Calculated properties

KNa2Ag2Cl5 in Immm, orthorhombic by DFT-r2SCAN → net magnetic moment 0.00 μB per atom
Ca2PdGe3 in P6/mmm by DFT-r2SCAN → formation energy -0.75 eV per atom
RaBa3N in Pmma, orthorhombic, non-spin-polarized by DFT-r2SCAN → density 4.06 g/cm³, cohesive energy 2.78 eV/atom, states at Fermi level 0.961 per eV per atom
SrHg2 in Imma, orthorhombic by DFT-r2SCAN → volume 28.5 Å³ per atom [measured: volume 26.81 Å³/atom (diffraction)]
ThBeGa2B in I4mm, tetragonal by DFT-r2SCAN → formation energy -0.22 eV per atom
LiPd2Sn in Fm-3m, cubic by DFT-r2SCAN → density 9.02 g/cm³, energy above competing phases -52 meV/atom, cohesive energy 3.90 eV/atom, states at Fermi level 0.37 per eV per atom
rock-salt ScAs in Fm-3m by anisotropic Eliashberg theory in PBEsol → superconducting temperature by anisotropic Eliashberg theory 0.0 K
Ag2SrSnS4 in I222 by DFT-r2SCAN → formation energy -0.87 eV per atom
stannic sulfide in C2/m, monoclinic by a calculation of effective masses (r2SCAN on HSE06+D3's structure, without spin-orbit coupling) → hole mass in the lightest direction 0.52 mₑ, holes' distance to the next band at their edge 0.70 eV, electrons' least distance to the next band, among the states near their edge 0.74 eV, holes' least distance to the next band, among the states near their edge 0.36 eV, distance from the electrons' edge to the other spin's 0.00 eV, distance from the holes' edge to the other spin's 0.00 eV
Na5Li4NS3 in P-43m, cubic by DFT-r2SCAN → net magnetic moment 0.00 μB per atom
NiHfS2Br2 in R-3m, rhombohedral by HSE06+D3 → calculated band gap 2.07 eV
PtRhSe2I2 in P2/m, monoclinic by DFT-HSE06 → calculated least direct gap 0.94 eV
MoTcTe2 in P-6, hexagonal by r2SCAN+rVV10 (remark: the magnetic order is undecided) → net magnetic moment 0.00 μB per atom
CaLa2O4 in Fd-3m, cubic by r2SCAN, of the electrons alone, at long wavelengths → refractive index 1.900, birefringence 0.000
K2HgSnS4 in I-42m, tetragonal by DFT-r2SCAN → density 4.21 g/cm³, energy above competing phases 0 meV/atom, cohesive energy 3.04 eV/atom
CsLuS2 in P6_3/mmc, hexagonal by DFT-r2SCAN → electronic permittivity 4.71, lowest optical vibration 35 cm⁻¹, top vibration frequency 291 cm⁻¹
RuOs2Ir in P-6m2, hexagonal by DFT-r2SCAN → formation energy 0.00 eV per atom
potassium graphitide in Fmmm, orthorhombic by DFT-r2SCAN → net magnetic moment 0.00 μB per atom
thallium(I) difluorophosphate in I4_1, tetragonal by DFT-r2SCAN → density 4.89 g/cm³, energy above competing phases 21 meV/atom, cohesive energy 4.44 eV/atom
Y2Tl in P6_3/mmc, hexagonal by r2SCAN+rVV10 → density 7.58 g/cm³, energy above competing phases 25 meV/atom, cohesive energy 4.10 eV/atom, states at Fermi level 0.79 per eV per atom
Ba3Hf2O7 in I4/mmm, tetragonal by DFT-HSE06 → calculated band gap 5.19 eV
rubidium hexafluoroplumbate(IV) in P6_3mc, hexagonal by DFT-r2SCAN (remark: without LO-TO splitting) → highest zone-center phonon frequency 510 cm⁻¹
HfCuSn in F-43m, cubic by DFT-r2SCAN → density 10.24 g/cm³, cohesive energy 4.72 eV/atom, states at Fermi level 0.473 per eV per atom
Ti2Ga4Te in P4/nmm, tetragonal by r2SCAN+rVV10, from the Fermi surface → mean plasma frequency 3.62 eV
RbAuS in Cmcm, orthorhombic, temperature: 300, bands: hse06, carriers: holes, doping: 19 by strained cells' levels (r2SCAN, without spin-orbit coupling) → holes' deformation potential 0.9 eV
Li10SrGe6O18 in P1 by DFT-r2SCAN → net magnetic moment 0.00 μB per atom
lanthanum oxide iodide in P4/nmm, tetragonal by r2SCAN+D4 → density 5.83 g/cm³, energy above competing phases -180 meV/atom
SrMg2Cd2 in I4/mmm, wavelength: 300, thickness: 10 by PBEsol, from the optical spectrum → plasma energy of the free electrons 6.28 eV
CsK2OI in P4/mmm, tetragonal by r2SCAN+rVV10 → net magnetic moment 0.00 μB per atom
hafnium titanate in Pca2_1, orthorhombic by DFT-r2SCAN → volume 10.8 Å³ per atom
TiCoNiBe3 in P-6m2, hexagonal by DFT-r2SCAN → formation energy -0.31 eV per atom
LiTl in Pm-3m by linear response in PBEsol, with spin-orbit coupling → electron-phonon coupling λ, with spin-orbit coupling 0.67